According to AM05, GaAsO4 in C2221 has a volume per atom of 16 Å3/atom. Experiment gives GaAsO4 (P3121) a volume of 13.61 Å³/atom (173 K, diffraction).

According to PET-OMat-S (machine-learned potential), BeCdSe2 in Cm has a volume per atom of 23 Å3/atom.

According to HSE06, TaTiN2 in P321 has a volume per atom of 11 Å3/atom.

At the AM05 level, Nb2W5 in R-3m (+1% equibiaxial strain in (0001)) shows a volume per atom of 16 Å3/atom.